Computed values

Na3As-type lithium phosphide | MACE-MPA-0+D3(BJ) (machine-learned potential) | volume: 13.6 Å³/atom; vs experiment: volume = 14.63 Å³/atom (167 K, diffraction)
Al4GeO8 (C2/m, no. 12) | MACE-MPA-0 (machine-learned potential) | volume: 10.2 Å³/atom
B4N2PAs (P3m1, no. 156) | SevenNet-0 (machine-learned potential) (remark: doubtful: it relaxed to a cell whose proportions differ from the given one's by over 8%) | volume: 9.0 Å³/atom
nickel | LDA | volume: 10.0 Å³/atom; vs experiment: volume = 10.94 Å³/atom (diffraction)
Mn3FeCo4B4 (Amm2) | PBEsol | volume: 8.5 Å³/atom
AlIn2YO6 (R3, no. 146) | r2SCAN | volume: 12.0 Å³/atom
CdBaAs2O7 (P-1, no. 2) | MACE-MPA-0 (machine-learned potential) | volume: 15.5 Å³/atom
Sn2S3Se (Cm, no. 8) | r2SCAN+rVV10 | volume: 23.9 Å³/atom